Computed values

r²SCAN predicts that the B2 TiFe(1 1 0) surface (slab thickness = 16.5 Å) has a work function φ of 4.50 eV.
PET-OMAD-S (machine-learned potential) predicts that the Si$_3$Ge$_2$C$_3$(1 1 0) surface in Fmm2, #42 (slab thickness = 7.1 Å) has an E$_{surf}$ of 1.71 J/m^2.
PBE predicts that boron at the silicon position (BSi) in α-cristobalite SiO$_2$ in P4$_1$2$_1$2, #92 (1/8 substitution) has a ΔE$_{sub}$ of 4.06 eV.
PBE predicts that CaF2 in Pnma has a formation enthalpy of -3.85 eV atom⁻¹. Experimentally, CaF2 (fluorite, Fm-3m) has a formation enthalpy of -1228 kJ/mol (298.15 K).
PBE predicts that CsLiTeO$_4$ in I$\bar{4}$, #82 has a formation enthalpy of -1.48 eV atom⁻¹.
LDA gives the dhcp Al(0001) surface (slab thickness = 16.5 Å) a work function φ of 4.19 eV. As measured, Al (Fm-3m) has a work function of 4.08 eV (approximate, electrode metal).
HSE06@PBE predicts that the ordered Sn$_{0.5}$Ge$_{0.5}$S(0 1 0) surface in Cm, #8 (slab thickness = 7.8 Å) has an ionization potential of 5.00 eV.
r²SCAN gives Nb substituting for V in TiVGe4 in F222 (1 in 6) a ΔE$_{sub}$ of -0.63 eV.
PBEsol gives a neutral bismuth vacancy defect (VBi) in half-Heusler LuNiBi (24-site supercell) a calculated occupied-unoccupied gap of 0.000 eV.
PBE+D3(BJ)+SOC gives the ordered Si$_{0.5}$Sn$_{0.5}$(0 0 1) surface in Pmma, #51 (18.3-Å-thick slab passivated with hydrogen) (remark: doubtful: it includes the strain energy of another functional's geometry) a γ (relative to bulk and molecular H$_2$) of 1.036 J/m^2.
WC predicts that the PdSn$_4$(1 1 0) surface in Ccce, #68 (slab thickness = 5.6 Å) (remark: doubtful: it includes the strain energy of another functional's geometry) has an E$_{surf}$ of 0.68 J/m^2.
PBE predicts that the (010) surface of monoclinic ZrO2 in P21/c (10.5 Å film) has a conduction band minimum below the vacuum level of 1.66 eV. In the lab, ZrO2 (phase not stated) shows an electron affinity of 2.07 eV.
PBE predicts that a neutral Zr vacancy in HfZrNbN3 in Imm2 (30-atom cell, from the pure elements) has an E$_{form}$ of 2.26 eV.
r²SCAN predicts that the (10-10) surface of Ti2CN in R-3m (4.3 Å film) has an E$_{surf}$ of 3.54 J/m^2.
HSE06 predicts that a two-dimensional structure of rhombohedral WS$_2$ (1 ML) has a calculated E$_{gap}$ of 2.42 eV. When WS2 (3-layer polytype, R3m) is measured, the optical gap is 1.7 eV (nanostructure, 2 layers, photoluminescence).
PBE gives the ordered In$_{0.6}$Ga$_{0.4}$As(1 0 0) surface in I$\bar{4}$m2, #119 (slab thickness = 6.4 Å) a conduction band minimum below the vacuum level of 4.48 eV.
PBE0@PBE gives a two-dimensional structure of TaIrS$_4$ in Pmn2$_1$, #31 (1 ML) a conduction band minimum below the vacuum level of 4.68 eV.
PBEsol gives PdSeS in P2$_1$3, #198 (remark: doubtful: it includes the strain energy of another functional's geometry) a formation enthalpy of -0.27 eV atom⁻¹.
PBE+D4 gives the (110) surface of rock-salt RbH in Fm-3m (8.4 Å film) an E$_{surf}$ of 0.33 J/m^2.
PBE gives a neutral As-on-Ga antisite (next to 3 As and 1 Sb) in Ga3AlAs2Sb2 in R3m (32-atom cell, from the pure elements) an E$_{form}$ of 1.43 eV.
MS2 gives the NaCl-type SnSe(0 0 1) surface (slab thickness = 8.9 Å) an E$_{surf}$ of 0.28 J/m^2.
PBE predicts that the TiCoNiSi$_2$(1 0 0) surface in I$\bar{4}$m2, #119 (slab thickness = 7.1 Å) (remark: doubtful: it includes the strain energy of another functional's geometry) has an E$_{surf}$ of 2.25 J/m^2.
LDA predicts that the BeZrB(11$\bar{2}$0) surface in P$\bar{6}$m2, #187 (slab thickness = 6.8 Å) (remark: doubtful: it includes the strain energy of another functional's geometry) has an E$_{surf}$ of 3.23 J/m^2.
r2SCAN+rVV10 predicts that the Fe$_2$PtPd(1 0 0) surface in I4/mmm, #139 (slab thickness = 7.6 Å) (remark: doubtful: it includes the strain energy of another functional's geometry) has an E$_{surf}$ of 2.42 J/m^2.
PBE predicts that the Al$_3$PAs$_2$(11$\bar{2}$0) surface in P3m1, #156 (slab thickness = 4.0 Å) has an E$_{surf}$ of 0.60 J/m^2.
r2SCAN+rVV10 gives a neutral Nb interstitial in NbWTe4 in P-6m2 (24-atom cell) a DOS near E$_F$ (about ±0.4 eV) of 0.426 states/eV per atom.
r²SCAN gives carbon at the nitrogen position (CN) (next to 2 Hf and 4 Zr) in ordered Hf$_{0.5}$Zr$_{0.5}$N in C2/m, #12 (dopant: C, 6.25%) a DOS near E$_F$ (about ±0.4 eV) of 0.300 states/eV per atom.
PET-OMat-S+D3(BJ) (machine-learned potential) gives SnSSe in Cm, #8 a formation enthalpy of -0.46 eV atom⁻¹.
PBEsol predicts that TiNbAlC in P$\bar{3}$m1, #164 has a DOS near E$_F$ (about ±0.4 eV) of 0.347 states/eV per atom.
PBEsol predicts that the (110) surface of KNaH2 in P4/mmm (7.7 Å film) has a conduction band minimum below the vacuum level of 1.10 eV.
PBE predicts that a two-dimensional structure of TaPt$_3$S$_8$ has a formation enthalpy of -0.45 eV atom⁻¹.
r²SCAN predicts that CsCl-type ScAg has a DOS near E$_F$ (about ±0.4 eV) of 0.815 states/eV per atom.